Calculated properties

[DFT (r2SCAN)] Ti6IrGa [Pm-3], (221) surface: surface energy = 2.13 J/m2
[r²SCAN+DMFT at 600 K with a fixed double counting] Cr3GeC [Cmcm]: magnetic ions' share of the states at the poorer edge of the gap by DMFT, taken as 0 if there is no gap or a wide band sets it = 0.00 %
[DFT (LDA)] AuGa [Pnma]: density = 13.12 g/cm³, energy above competing phases = -31 meV/atom, states at Fermi level = 0.25 per eV per atom
[DFT (r2SCAN)] hexagonal V2OsC [No. 194]: formation energy = -0.47 eV/atom
[DFT (r2SCAN)] cubic Si7C [No. 215]: bulk modulus = 113 GPa
[GLLB-SC] tetragonal CuCdGaS3 [No. 122]: calculated band gap in GLLB-SC = 1.98 eV
[DFT (r2SCAN)] tetragonal AgAu7Al2 [No. 139]: density = 14.20 g/cm³, energy above competing phases = 5 meV/atom, cohesive energy = 3.59 eV/atom, states at Fermi level = 0.29 per eV per atom
[DFT (r2SCAN)] orthorhombic Nb3GaSi(210) [No. 65]: work function = 4.27 eV
[DFT (r2SCAN)] Mn2Co3Al [P-3m1] (remark: the magnetic order is undecided): magnetic moment = 1.34 μB/atom
[DFT (r2SCAN)] orthorhombic Zr5Bi(131) [No. 65]: work function = 3.88 eV
[r²SCAN+rVV10] stannite silver zinc tin sulfide: calculated band gap = 0.65 eV
[derived from r²SCAN and from the RPA on formation and cohesion (on r²SCAN's orbitals)] Y5AlSe4 [I4/m]: excess of the RPA's formation energy over the functional's = 0.014 eV per atom
[DFT (r2SCAN)] tetragonal magnesium tin nitride [No. 122]: formation energy = -0.48 eV/atom
[hybrid DFT (HSE06)] hexagonal BABF [No. 176]: calculated band gap = 8.30 eV [measured: BaAl(BO3)F2 (P-62c): optical gap = 7.52 eV (UV absorption edge)]
[DFT (r2SCAN)] monoclinic Ag3F8(11-1) [No. 14]: ionization potential = 8.74 eV
[DFT-PBEsol] ZrCu2P2 [P-3m1]: shear modulus = 62 GPa, Young's modulus = 163 GPa